At the DFT-r2SCAN level, Hf2GaSi (P21/m) shows a mean atomic volume of 17.7 Å3/atom.

According to r2SCAN+rVV10, Sb3AsTe3 (R-3m) has a mean atomic volume of 30.6 Å3/atom.

At the DFT-HSE06 level, stannite Cu2ZnSiTe4 (I-42m) shows a mean atomic volume of 26.9 Å3/atom.

According to r2SCAN+U+rVV10, Ca3Mo2O7 (Cc) has a mean atomic volume of 12.6 Å3/atom.

According to DFT-PBEsol, ScHfN (P3m1) has a mean atomic volume of 15.4 Å3/atom.

Measurements on NaAlSe2 (C2/c) find a volume of 24.88 Å³/atom (diffraction). According to B3LYP, NaAlSe2 (I4/mcm) has a mean atomic volume of 24.6 Å3/atom.

According to DFT-HSE06, Ba2Ca2Sb2S (I4/mmm) has a mean atomic volume of 35.4 Å3/atom.

At the PBE0 level, pyrochlore Sc2Ge2O7 shows a mean atomic volume of 10.0 Å3/atom.